First-principles data

monoclinic Ni1 O4 W1 in No. 13, at p = 4 GPa
functional: HSE06
maximum site-projected spin moment: 1.719 Bohr magnetons
experiment: Ni1 O4 W1 (P2/c) at ambient pressure: ordered moment = 2.25 μB (single crystal, for Ni, single-crystal neutron diffraction)

monoclinic Bi2 Ni1 O8 Pt1 in No. 10
functional: HSE06
maximum site-projected spin moment: 1.594 Bohr magnetons

monoclinic As4 Ba1 Fe2 O14 in No. 15
functional: HSE06
remark: not the ground state
maximum site-projected spin moment: 4.223 Bohr magnetons

paramelaconite (Cu4O3), (110) plane strained biaxially by -2.4%
functional: HISS
maximum site-projected spin moment: 0.752 Bohr magnetons
experiment: unstrained Cu4O3 (I41/amd): ordered moment = 0.46 μB (single crystal, for Cu, single-crystal neutron diffraction)